First-principles data

Calculations on Cr1 Nb1 S4 (P-6m2) (+2.4% (0001) biaxial strain) with r2SCAN+rVV10 (remark: doubtful) yield a volume of 18.6 Å³ per atom. Calculations on WC-type TaN (-2% (0001) biaxial strain) with PBEsol yield a volume of 10.3 Å³ per atom. As measured, unstrained TaN (P-6m2) has a volume of 10.78 Å³/atom (diffraction). With revPBE, we obtain for ordered W0.125Mo0.875N (Cm) (pressurized to 6 GPa) a volume of 10.1 Å³ per atom. With r²SCAN, we obtain for Ge1 H2 O4 Pb1 (I-42d) (pressurized to 6 GPa) a volume of 11.0 Å³ per atom. Calculations on Ga2 In2 S1 Se3 (R3m) (+0.8% (0001) biaxial strain) with PET-OMAD-S+D3(BJ) (machine-learned potential) yield a volume of 24.6 Å³ per atom. With PBEsol, we obtain for ordered Mg0.5Zn0.5O (Cm) (+1.2% [010] uniaxial strain) a volume of 11.9 Å³ per atom. Calculations on Li9P2N (R-3m) (+1.5% biaxial strain in the (10-10) plane) with PBEsol yield a volume of 16.7 Å³ per atom. Calculations on Si2 Ta1 Ti1 (P4/mmm) with r2SCAN+rVV10 yield a volume of 16.6 Å³ per atom. Calculations on ordered Au3Sn0.5Ge0.5 (Pmm2) (-0.8% (001) biaxial strain) with PBEsol yield a volume of 17.8 Å³ per atom. With LDA, we obtain for Cd3 Mg4 O7 (Imm2) (+1% [010] uniaxial strain) a volume of 13.4 Å³ per atom. With PBEsol, we obtain for O6 Pb1 Sr1 Ti2 (I4mm) a volume of 12.1 Å³ per atom. Calculations on Co1 Ni1 Pt1 (Imm2) (+1% (001) biaxial strain) with EAM (force field) yield a volume of 12.1 Å³ per atom.